[r²SCAN+rVV10] triclinic C15H10O2 [P-1]: average volume per atom = 9.5 A^3/atom [experimental value: volume 9.78 Å³/atom (296 K, diffraction)]
[r2SCAN] orthorhombic Pd6Cu5Ge [Cmmm]: modulus of rigidity (G) = 42.0 GPa, Young's modulus = 117 GPa, ν = 0.39, theoretical density = 10.6 g/cc, bulk modulus (K) = 174 GPa, universal anisotropy = 10
[r2SCAN] AgZnGa2 [C2/c]: formation energy from the elements = 0.06 eV per atom
[r2SCAN] monoclinic Ca3ScZr2As6 [C2/m]: ⟨V_Bader⟩(Ca) = 13.7 Å3, ⟨V_Bader⟩(Sc) = 11.3 Å3, ⟨V_Bader⟩(Zr) = 14.5 Å3, ⟨V_Bader⟩(As) = 32.8 Å3
[r²SCAN+rVV10] CuP15 [P-1]: modulus of rigidity (G) = 24.8 GPa, Young's modulus = 58.2 GPa, ν = 0.17, theoretical density = 2.79 g/cc, bulk modulus (K) = 19.3 GPa, universal anisotropy = 3.8
[r²SCAN+rVV10] trigonal KLuCu2Sb2 [P-3m1]: calculated electronic band gap = 0.00 eV
[HSE06] tetragonal Mg30CoSnO32 [P4/mmm]: largest unsigned sphere-projected magnetic moment among cobalt sites = 2.52 μB
[r2SCAN] orthorhombic Mg3AgZn [Cmcm] (remark: metallic, and in good metals electrons carry most of the heat): K/G = 2.29, speed of longitudinal sound waves = 4.47 km/s, transverse sound velocity = 2.35 km/s, average speed of sound = 2.63 km/s, Debye characteristic temperature = 295 K, glass limit of κ_lat = 0.72 W m⁻¹ K⁻¹